DFT results

Ti4PdPtNi2Si4 (space group Pm) | PBEsol | harmonic mean of the directional hole effective masses: 1.246 m_0
alpha′-Ag3In (space group Pm-3m, no. 221) | vdW-DF3-opt2 | V/N: 18 A^3/atom [experiment: volume 17.79 Å³/atom (diffraction)]
BaFeSO6 (space group P312, no. 149) | mBEEF (remark: doubtful) | harmonic mean of the directional hole effective masses: 2.666 m_0
ordered Mg1.5Zn0.5VO4 (space group R-3m, no. 166), +1.2% strain applied along the [0001] axis | MACE-MPA-0 (machine-learned potential) | strain-induced change in total energy: 0.962 meV/atom | tension-positive uniaxial stress: 2.377 GPa
ordered Na0.5K2.5P (space group P3m1, no. 156) | PBEsol (remark: doubtful: the cell is unstable against strain in DFT) | elastic stiffness c11: 21.48 GPa | elastic stiffness c12: 22.87 GPa | elastic stiffness c13: 4.43 GPa | elastic stiffness c33: 39.24 GPa | elastic stiffness c44: 2.87 GPa
Ag2Ge4O9 (space group Pca21, no. 29) | PBEsol | Voigt–Reuss–Hill shear modulus: 30.20 GPa | Young's modulus E in the Hill approximation: 81.20 GPa | νH: 0.344 | aggregate compressional wave velocity VP: 4.634 km s⁻¹ | polycrystalline shear wave velocity: 2.258 km s⁻¹
Cd3BeS3Se (space group P4/mmm, no. 123) | SOGGA (remark: doubtful: it includes the strain energy of another functional's geometry) | E_f: -0.3 eV atom⁻¹
Cu2ZnO4 (space group I41/a, no. 88), -1.2% equibiaxial strain in (001) | r²SCAN (remark: doubtful) | harmonic mean of the directional hole effective masses: 3.460 m_0
Mg3ZnSTe3 (space group R3m) | PET-OMat-S (machine-learned potential) | Voigt–Reuss–Hill shear modulus: 15.36 GPa | Young's modulus E in the Hill approximation: 40.73 GPa | elastic stiffness c11: 63.45 GPa | elastic stiffness c12: 28.83 GPa | elastic stiffness c13: 23.14 GPa | elastic stiffness c33: 73.60 GPa
ordered In0.5Ga0.5P0.5As0.25Sb0.25 (space group C2, no. 5) | r²SCAN | computed energy band gap: 0.6 eV
WNi3 (space group Pmmn, no. 59) | PET-OMat-S (machine-learned potential) | K0: 245 GPa
Al3B4N7 (space group R3m, no. 160), [11-20] axis strained by +1%, remaining dimensions unchanged | PBEsol | computed energy band gap: 2.9 eV
C15 ZrCr2 (space group Fd-3m, no. 227) | LAK | computed energy band gap: 0.0 eV
IrGe (space group P63/mmc) | PBEsol | V/N: 16 A^3/atom [experiment: IrGe (Pnma): volume 15.37 Å³/atom (diffraction)]
CaTlO6I (space group P312, no. 149), lattice parameters set to BaTlO6I values | PBEsol+D3(BJ) | computed energy band gap: 1.5 eV
Ir2RhCo4Ni (space group P4/mmm, no. 123) | MACE-MPA-0 (machine-learned potential) | minimum optical phonon frequency ω_min at the Γ point (imaginary modes negative): 98.77 cm^-1